According to HSE06+D3(BJ), the (110) Li₂ClF surface (P4/mmm) (11.8 Å thin film) has a calculated E_g^dir of 7.679 eV.
According to PET-OMAD-S (machine-learned potential), a (010)-oriented surface of silver copper sulfide (AgCuS) (Pnma) (5.9 Å thin film) has a γ_surf of 0.34 J/m^2.
According to HSE06@PBE, the (0001) Na3As-type sodium phosphide surface (8.8 Å thin film) (remark: doubtful: the k-mesh, or the interpolation on it, may be too coarse) has an IP of 3.07 eV.
According to SCAN, the (010) ordered GaAs₀.₆Sb₀.₄ surface (Cm) (8.4 Å thin film) (remark: doubtful: it includes the strain energy of another functional's geometry) has a γ_surf of 0.61 J/m^2.
At the MACE-MPA-0+D3(BJ) (machine-learned potential) level, a neutral nitrogen vacancy (V_N) (next to 4 Al and 2 Sc) in ordered Sc₀.₅Al₀.₅N (P4/mmm) (32-atom supercell, elemental reference states) shows a formation energy of 2.24 eV.
At the PBEsol level, the (112̄0) MoIr surface (P6̄m2) (8.3 Å thin film) shows a mean distance to the closest neighbouring atom of 2.602 Å, a slab thickness d between the centres of the outermost atoms of 6.645 Å and a minimum atomic pair distance r_min of 2.552 Å.
According to PET-OMat-S (machine-learned potential), carbon replacing boron (C_B) (site 1 of 3) in hP12-tungsten diboride (P6₃/mmc) (1-in-32 replacement) has a substitutional energy of 1.78 eV.
At the PBE+D3(BJ) level, a sheet of TaMoSe4 (Cm) (1 layer) shows a work function Φ of 5.37 eV.
According to PET-OMat-S (machine-learned potential), a neutral titanium-on-scandium antisite defect (Ti_Sc) in Sc₃TiN₄ (Pm3̄m) (32-atom supercell, elemental reference states) has a formation energy of 0.38 eV.
At the PBE level, the (100) ZrGa₃ surface (I4/mmm) (7.8 Å thin film) shows an electronic density of states near the Fermi level (within about 0.2 eV) of 0.682 states/eV per atom.
At the HSE06@PBE level, the (112̄0) ordered Cd₀.₅Zn₀.₅S surface (R3m) (4.0 Å thin film) shows a calculated E_g^dir of 3.385 eV.
At the PBEsol level, LaNi4Pt (Cmmm) shows a volume of 14.7 Å³ per atom.
At the SevenNet-l3i5 (machine-learned potential) level, the neutral oxygen self-interstitial (Oᵢ) in TiSi₃O₈ (P2/m) (48-atom supercell, elemental reference states) shows a formation energy of 1.86 eV.
At the r2SCAN level, the (010) surface of Hg2ZnTe3 (Imm2) (13.3 Å film) shows a mean distance to the closest neighbouring atom of 2.700 Å, a slab thickness d between the centres of the outermost atoms of 11.54 Å and a minimum atomic pair distance r_min of 2.618 Å.
At the AM05 level, the (010) surface of Pd2Pt4Ge3 (Amm2) (5.8 Å film) shows an electronic density of states near the Fermi level (within about 0.2 eV) of 0.500 states/eV per atom.
At the PBE0@PBE level, the (110) chalcopyrite zinc tin phosphide surface (6.0 Å thin film) shows a calculated band-gap energy of 1.31 eV. Experimentally, bulk ZnSnP2 (chalcopyrite, I-42d) has a band gap of 1.45 eV.
According to PBE, MgZnSi2N4 (P2/m) has a ΔH_mix relative to ZnSiN₂ (R3̄m) and MgSiN₂ (R3̄m) of -6.078 meV/atom.
According to PBE, Ru₂CoSn (Fm3̄m) (remark: doubtful: it includes the strain energy of another functional's geometry) has a formation energy from the elements of 0.18 eV atom⁻¹.
According to EAM (force field), TiCuAl₂ (Imm2) (remark: doubtful: it relaxed to a cell whose proportions differ from the given one's by over 8%) has a VRH shear modulus G of 32.78 GPa, a Young's modulus E in the Hill approximation of 86.74 GPa, a Hill-averaged Poisson ratio of 0.323, a longitudinal sound velocity v_l (polycrystalline) of 5.403 km s⁻¹, a v_t (polycrystal) of 2.762 km s⁻¹ and a θ_D from elastic constants of 365.8 K.
According to PBE, Fe₂Co₂PdPtMn₂ (R3m) has a volume of 13.4 Å³ per atom.
At the rVV10 level, a 2D form of tungsten disulphide (WS₂) (P6₃/mmc) (N = 2 layers) shows a conduction band minimum below the vacuum level of 4.07 eV. Measurements on WS2 (R3m) find an electron affinity of 3.62 eV (film, 1 layer, inverse photoemission with UPS).
According to rVV10, a neutral Mo-on-Se antisite (site 3 of 7) in W3MoSe7Te (Cm) (24-atom cell) has a calculated highest occupied to lowest unoccupied eigenvalue gap of 0.000 eV.
At the PBE level, Tl₃AsSe₂S (Cm) shows a hole effective mass (harmonic mean over directions) of 0.405 mₑ.
According to LDA, the (100) collapsed tetragonal Ca122 surface (7.9 Å thin film) (remark: doubtful) has a γ_surf of 1.91 J/m^2.
At the PBEsol level, gold replacing zinc (Au_Zn) (site 1 of 5) in ordered ZnSe₀.₂Te₀.₈ (R3m) (1-in-20 replacement) shows a unit-cell edge length a of 4.226 Å, a cell length c of 52.06 Å, a mean dopant-site bond length (CN = 4) of 2.672 Å and a volume change per atom of 0.176 %.
According to r2SCAN+rVV10, Ti₂MoWS₈ (Pm) (remark: doubtful: it includes the strain energy of another functional's geometry) has a formation energy from the elements of -1.20 eV atom⁻¹.
At the LDA level, ordered Mg₀.₂₅Zn₀.₇₅O (Cm) (remark: doubtful: it includes the strain energy of another functional's geometry) shows a formation energy from the elements of -1.92 eV atom⁻¹.
According to PBEsol, carbon replacing nitrogen (C_N) in rock salt zirconium mononitride (Fm3̄m) (25% C-doped) has an electronic density of states near the Fermi level (within about 0.4 eV) of 0.285 states/eV per atom.
At the PBE+U level, Cs₂NiO₂ (I4/mmm) shows a maximum atom-resolved spin moment of 1.430 μ_B.
At the PBEsol level, the (110) surface of PdIn (Pm-3m) (11.5 Å film) shows a mean distance to the closest neighbouring atom of 2.753 Å, a slab thickness d between the centres of the outermost atoms of 9.467 Å and a minimum atomic pair distance r_min of 2.702 Å.
According to PBE, cubic elpasolite Rb₂KCrF₆ has a volume of 18.0 Å³ per atom. Experiment gives Rb2KCrF6 (Fm-3m) a volume of 17.14 Å³/atom (diffraction).
At the HSE06@PBE level, a (0001) surface slab of SrCd₂P₂ (about 15 Å thick, orientation given in the ordered crystal's axes, with magnesium in place of the outermost cadmium) shows a calculated E_g^dir of 1.818 eV.